ordered ZnS₀.₅Se₀.₅ [P3m1] (+1% (0001) biaxial strain) was studied in PET-OMAD-S (machine-learned potential), where its average volume per atom equals 21 Å³/atom.

Ti₂ZrS₂Se₄ [P3m1] was studied in DFT (LDA), where its average volume per atom equals 20 Å³/atom.

Within DFT-PBEsol, ordered Sn₀.₂₅Ge₀.₃₇₅Si₀.₃₇₅ [Cm] is found to have an average volume per atom of 24 Å³/atom.

Within DFT-r2SCAN, CaAl2O4 [P21/m] (-2.4% uniaxial strain along [100]) is found to have an average volume per atom of 10 Å³/atom. Experimentally, unstrained CaAl2O4 (P21/c) has a volume of 12.76 Å³/atom (diffraction).